lithium strontium scandium telluride LiSrScTe3 (space group No. 63)
functional: r2SCAN+rVV10
V/N: 28 Å^3/atom

Ba2HfOF6 (space group No. 63)
functional: DFT (r2SCAN)
V/N: 15 Å^3/atom

hafnium niobium sulfide Hf2Nb2S5 (space group No. 156)
functional: r2SCAN+rVV10
V/N: 17 Å^3/atom

chromium titanium vanadium oxide CrTiVO6 (space group No. 102)
functional: DFT-PBE
V/N: 10 Å^3/atom

sodium gallium hydride NaGaH2 (space group No. 62)
functional: DFT (r2SCAN)
V/N: 14 Å^3/atom

V2W3Si3C (space group No. 193)
functional: DFT-PBE
V/N: 13 Å^3/atom

barium vanadium oxide BaVO3 (space group No. 194)
functional: r2SCAN+U
V/N: 14 Å^3/atom

tantalum carbide Ta2C (space group No. 58)
functional: DFT-PBE
V/N: 14 Å^3/atom
experiment: Ta2C (P-3m1): volume = 13.77 Å³/atom (293 K, diffraction)

columbite CaNb2O6
functional: hybrid DFT (HSE06)
V/N: 13 Å^3/atom
experiment: volume = 12.41 Å³/atom (diffraction)

lanthanum hafnium tantalum nitride La2Hf2Ta2N5 (space group No. 166)
functional: DFT (r2SCAN)
V/N: 14 Å^3/atom

Tc-Al compound Tc2Al5 (space group No. 127)
functional: DFT (r2SCAN)
V/N: 15 Å^3/atom

iron beryllium silicide FeBeSi (space group No. 107)
functional: DFT (r2SCAN)
V/N: 10 Å^3/atom